First-principles data

## HfZr2N3 (space group P-3m1)
r2SCAN results
energy of formation: -2.0 eV/atom

## orthorhombic manganic phosphate (MnPO₄) (space group Cmcm), -2% biaxial strain parallel to (001)
PBE results
longest distance from P to its first shell of neighbours: 1.562 Å
strain normal to the (001) plane: 1.594 %

## orthorhombic YSc₂InN₄ (space group Pmm2), -1% biaxial strain parallel to (001)
PBEsol results
volume: 12 Å³/atom

## tetragonal ordered LiTa₀.₅Nb₀.₅O₃ (space group P4/m), P = 2 GPa
PBEsol results
volume: 11 Å³/atom

## orthorhombic AlPb₂NbO₆ (space group Amm2), Amm2 chemical order, 67% hetero-pairs
HSE06 results
computed band gap: 3.2 eV

## hexagonal ordered Ru₂Ge₀.₅Sn₀.₅ (space group P6̄m2)
PBEsol results
density: 11.22 g/cm³
mean distance to the nearest neighbour: 2.538 Å
lattice constant a: 4.398 Å
lattice constant c: 5.262 Å
mean distance from the Ru site to its first shell of neighbours: 2.785 Å

## cubic magnesium metatitanate (MgTiO₃) (space group Pm3̄m)
PBEsol results
mean electron mass: 0.31 m_e

## hexagonal BeSc₂P₂Te (space group P6̄m2)
PBE results
remark: without LO-TO splitting
top optical phonon: 890 cm-1

## hexagonal Zr₂N₂S (space group P6₃/mmc)
r2SCAN results
hole mass (harmonic mean over directions): 0.480 m_e

## monoclinic YSc₂In₃N₆ (space group C2/m), uniaxial strain ∥ [010]: -0.8%
PBEsol results
longest distance from Y to its first shell of neighbours: 2.412 Å
mean transverse strain: 0.218 %

## rhombohedral LiAgF₂ (space group R3̄m)
PBE+D3(BJ) results
mean electron mass: 1.06 m_e

## rhombohedral NbSn₃S₈ (space group R3̄m)
PW91 results
remark: doubtful
density of states within about 0.4 eV of the Fermi level: 0.306 states/eV per atom

## monoclinic AlGa₂P₃ (space group Cc)
LDA results
energy of formation: -0.5 eV/atom

## EuYbMg4Bi4 (space group C2/m)
SevenNet-0 (machine-learned potential) results
volume: 31 Å³/atom

## tetragonal Ag₂ZnGeS₄ (space group I4̄), +1.5% biaxial strain parallel to (001)
LDA results
computed smallest direct gap: 0.778 eV
measured: unstrained Ag2ZnGeS4 (tetragonal, I-42m): band gap 2.5 eV

## ScAlO3 (space group Pm-3m)
LDA results
remark: without LO-TO splitting
top optical phonon: 914 cm-1

## hexagonal InScO₃ (space group P6₃/mmc), +0.5% biaxial strain parallel to (0001)
WC results
computed band gap: 2.2 eV

## h-tungstic oxide (space group P6/mmm), -2% biaxial strain parallel to (101̄0)
SevenNet-0 (machine-learned potential) results
energy relative to the unstrained cell: 18.13 meV/atom
mean in-plane stress, positive in tension: -9.634 GPa

## orthorhombic IrCo₃ (space group Cmmm), +3% biaxial strain parallel to (001)
PBEsol results
density of states within about 0.2 eV of the Fermi level: 1.315 states/eV per atom
mean Fermi velocity: 2.959 10⁵ m/s
spin polarisation near the Fermi level: -47.79 %
largest spin moment on one atom: 1.900 μB
energy relative to the unstrained cell: 28.18 meV/atom
mean in-plane stress, positive in tension: 12.84 GPa

## hexagonal cobalt(II) selenide (CoSe) (space group P6₃/mmc), P = 3 GPa
PET-OMat-S (machine-learned potential) results
lowest optical phonon at the zone centre (negative if imaginary): 94.69 cm⁻¹

## monoclinic ordered InP₀.₃₇₅As₀.₆₂₅ (space group Pm), Pm chemical order, 42% hetero-pairs
r2SCAN results
energy of formation: -0.4 eV/atom

## monoclinic Lu₂CoGe₂ (space group C2/m)
PBE results
volume: 19 Å³/atom

## hexagonal Sr₃Ti₂MnO₉ (space group P6₃/mmc)
PBE+U results
net moment: 0.2 μB/atom

## diamond cubic Si (space group Fd-3m)
SCAN results
volume: 20 Å³/atom
measured: volume 20.02 Å³/atom (diffraction)